Calculated properties

At the r²SCAN level, TiAgLiF6 (P-31c, trigonal) shows a ⟨q_Bader⟩(Li) of 0.92 e, a ⟨q_Bader⟩(Ag) of 0.87 e, a ⟨q_Bader⟩(Ti) of 2.53 e and a ⟨q_Bader⟩(F) of -0.72 e.
According to HSE, Cd2SrRb3Cl9 (P-3m1, trigonal) has a calculated E_gap of 4.65 eV.
At the r²SCAN level, MgSrH4 (Cmc21, orthorhombic) shows an electric field gradient Vzz at Sr of 5.85 ×10²¹ V/m², a ηQ(Sr) of 0.28, an absolute value of eQV_zz/h at the strontium nucleus of 43.1 MHz, a highest pure quadrupole resonance frequency of strontium of 7.14 MHz, an electric field gradient Vzz at Mg of 0.91 ×10²¹ V/m² and a ηQ(Mg) of 0.92.
According to r2SCAN+rVV10, In5Se5Br (Pmn21, orthorhombic) has a G-modulus of 17.5 GPa, an elastic modulus (E) of 45.4 GPa, a Poisson coefficient of 0.29, a ρ_calc of 5.92 g/cc, an incompressibility K of 35.5 GPa and an A^U of 0.73.
According to r2SCAN+rVV10 shifted to the HSE06 gap, C28H22Cl2CuN6O2S2 (P-1) has a long-wavelength index of refraction of 1.87, a clamped-ion dielectric permittivity ε(∞) of 3.49, a 589 nm refractive index of 1.93, a Δn(λ → ∞) of 0.533, an optical birefringence at 589 nm of 0.604 and an Abbe number of 19.
According to r2SCAN+U, Cr3Co3Sb2O16 (P1, triclinic) has a magnetic Curie temperature of 21 K, a T_MFA of 161 K, a Curie–Weiss temperature of 119 K and a width of the magnon spectrum of 84 meV.
At the r²SCAN level, hexagonal sodium carbonate shows a mean Na Bader volume of 8.7 Å^3, a mean C Bader volume of 3.4 Å^3 and a mean O Bader volume of 17.1 Å^3.
According to r2SCAN+U shifted to the HSE06 gap, ordered TlW1.5Mo0.5O6 (C2/m, monoclinic) has a long-wavelength index of refraction of 2.47, a clamped-ion dielectric permittivity ε(∞) of 6.11, a 589 nm refractive index of 2.65, a Δn(λ → ∞) of 0.182, an optical birefringence at 589 nm of 0.453 and an E_onset (direct absorption, α = 1/μm) of 1.53 eV.
At the r²SCAN level, NbTi7N8 (Fm-3m, cubic) shows a R(450 nm) of 38 %, a R(550 nm) of 79 %, a R(633 nm) of 89 % and a R(650 nm) of 90 %.
At the r²SCAN level, IrFeTi2 (P4/mmm, tetragonal) shows a μ_0M_s of 0.17 T and a spin polarization P at the Fermi energy of 45 %.
At the r²SCAN level, Al3Sr3Ge2 (Cmcm, orthorhombic) shows a ⟨q_Bader⟩(Sr) of 1.33 e and a ⟨q_Bader⟩(Ge) of -2.29 e.
At the r²SCAN level, Sr2AlS8O28 (P21/c) shows a mean Sr Bader volume of 16.8 Å^3, a mean Al Bader volume of 3.1 Å^3, a mean S Bader volume of 3.7 Å^3 and a mean O Bader volume of 16.1 Å^3.
According to r²SCAN, In4RhMg (I4/mcm, tetragonal) has a hyperbolic bandwidth of 0.00 eV and an average interband dielectric loss factor ε″ over the 800–2500 nm band of 42.
At the HSE level, WSe2 (P-6m2) shows a calculated Eg^dir of 1.96 eV, a calculated electronic band gap Eg with SOC included of 1.46 eV and a calculated direct band gap with SOC of 1.67 eV. Experimentally, WSe2 (2H, P63/mmc) has a band gap of 1.2 eV. Experimentally, WSe2 (P63/mmc) has a smallest direct gap of 1.69 eV (as the energy of the A exciton, extrapolated to 0 K, by reflectance contrast spectroscopy, on a flake 20 nm thick).
According to r²SCAN, TaMgSrBaO6 (F-43m, cubic) has a G-modulus of 71.8 GPa, an elastic modulus (E) of 182 GPa, a Poisson coefficient of 0.27, a ρ_calc of 6.56 g/cc, an incompressibility K of 132 GPa and an A^U of 0.01.
At the r2SCAN+U level, PdFe2Sr3O9 (P-3m1, trigonal) shows an absorptive part of the interband relative permittivity at 0.5 eV of 38, an absorptive part of the interband relative permittivity at 0.75 eV of 16, an absorptive part of the interband relative permittivity at 1 eV of 11, an absorptive part of the interband relative permittivity at 1.25 eV of 8.8, an absorptive part of the interband relative permittivity at 1.5 eV of 6.5 and an absorptive part of the interband relative permittivity at 2 eV of 6.0.